crystal; symmetry; case; functional; remark; result; lab value
Zn3Ag; Cmmm; lattice fixed to that of Cd3Ag; r2SCAN meta-GGA; -; "electronic density of states near the Fermi level (within about 0.2 eV) 0.320 states/eV per atom; Fermi-surface average of vF 10.70 10⁵ m/s"; -
CaLaIn4; Imm2; ε_[100] = -1%, uniaxial; r2SCAN meta-GGA; -; "electronic density of states near the Fermi level (within about 0.2 eV) 0.502 states/eV per atom; E(ε) − E(0) 0.574 meV per atom; uniaxial stress (tension positive) -0.724 GPa"; -
In3GaAl2Sb6; Pmm2; -; mBEEF; -; calculated band-gap energy 0.43 eV; -
WMo2O8; P-3m1; -; BEEF-vdW; doubtful: it includes the strain energy of another functional's geometry; E_f -1.98 eV per atom; -
Ga3AlN3P; P3m1; -; SevenNet-0 (machine-learned potential); -; K0 110 GPa; -
open-framework silicon (Si24); -; ε_[010] = +0.8%, uniaxial; r2SCAN meta-GGA; -; minimum optical phonon frequency ω_min at the Γ point (imaginary modes negative) 59.44 1/cm; -
Au2ZnSnSTe3; Cm; -; GGA-PBEsol; -; calculated band-gap energy 0.00 eV; -
Nb; Fddd; +1.5% biaxial strain in the (010) plane, other dimensions held; PET-OMAD-S (machine-learned potential); -; minimum optical phonon frequency ω_min at the Γ point (imaginary modes negative) 32.63 1/cm; -
CsBrF2; Pnnm; at 4 GPa; HSE06 hybrid DFT; -; calculated band-gap energy 5.09 eV; -
NaBr3 (sodium tribromide); P-1; -; PET-OMAD-S (machine-learned potential); -; "Hill shear modulus 4.07 GPa; E_Hill 10.31 GPa; isotropic Poisson ratio (VRH) 0.267; longitudinal wave speed cL in a polycrystal 1.976 km/s; aggregate shear-wave velocity VS 1.115 km/s; Debye temperature from elastic constants 114.8 K"; -
NaMnCl3; R-3; +3% biaxial strain in the (11-20) plane; GGA-PBEsol; -; average volume per atom 23.4 Å³/atom; unstrained NaMnCl3 (R-3): volume 23.36 Å³/atom (diffraction)
AgPd; P4/nmm; 2/2 superlattice; DFT-LDA; -; electronic density of states near the Fermi level (within about 0.4 eV) 0.804 states/eV per atom; -
ordered Mg0.2Cd0.8Se; R3m; (0001) plane strained biaxially by +1.2%; r²SCAN+D3(BJ)-ATM; -; "E(ε) − E(0) 2.173 meV per atom; mean in-plane normal stress in the tension-positive convention 1.029 GPa"; -
MgZnAl; Imma; -; HSE06 hybrid DFT; without LO-TO splitting; maximum zone-center phonon frequency (no LO-TO splitting) 374 1/cm; -
HfLiNi; I4mm; -; GGA-PBEsol; -; K0 83 GPa; -
ordered Hg0.375Zn0.625S0.625Se0.375; P3m1; -; Stillinger-Weber (force field); -; "c44 24.97 GPa; isotropic Poisson ratio (VRH) 0.343; longitudinal wave speed cL in a polycrystal 4.287 km/s; aggregate shear-wave velocity VS 2.098 km/s; Debye temperature from elastic constants 247.6 K"; -
ilmenite-type lithium niobate; -; (11-20) plane strained biaxially by -2%; GGA-PBEsol; -; average volume per atom 10.7 Å³/atom; unstrained LiNbO3 (R-3): volume 11.26 Å³/atom (diffraction)
WAu4; R-3m; -; GGA-PBEsol; -; K0 201 GPa; -
MgScZnGa; Pmmm; -; GGA-PBEsol; -; "electronic density of states near the Fermi level (within about 0.2 eV) 0.364 states/eV per atom; Fermi-surface average of vF 6.677 10⁵ m/s; Hill shear modulus 44.60 GPa; E_Hill 110.8 GPa; isotropic Poisson ratio (VRH) 0.243; longitudinal wave speed cL in a polycrystal 5.229 km/s"; -
TaIrCu2; I4/mmm; -; r2SCAN meta-GGA; -; "ab-plane electron-phonon resistivity at room temperature 24.32 μΩ-cm; 300 K lattice-scattering resistivity along c 62.52 μΩ-cm; λep 0.806; electron mean free path at room temperature 5.133 nm"; -
Ge2SiC; P-4m2; ε_[110] = +2.25%, uniaxial; DFT-LDA; -; average volume per atom 16.2 Å³/atom; -
WAs2 (tungsten diarsenide); C2/m; ε_biax = +1% in the (001) plane, all other strains zero; HSE06 hybrid DFT; -; "electronic density of states near the Fermi level (within about 0.2 eV) 0.236 states/eV per atom; E(ε) − E(0) 4.136 meV per atom; mean in-plane normal stress in the tension-positive convention 3.782 GPa"; -
Y2ZrN3; P-3m1; -; r2SCAN meta-GGA; without LO-TO splitting; maximum zone-center phonon frequency (no LO-TO splitting) 506 1/cm; -
HfMn3P2; I4mm; -; HSE06 hybrid DFT; doubtful; "Hill shear modulus 57.84 GPa; E_Hill 147.4 GPa; c11 166.8 GPa; c12 88.65 GPa; c13 73.83 GPa; c33 175.0 GPa"; -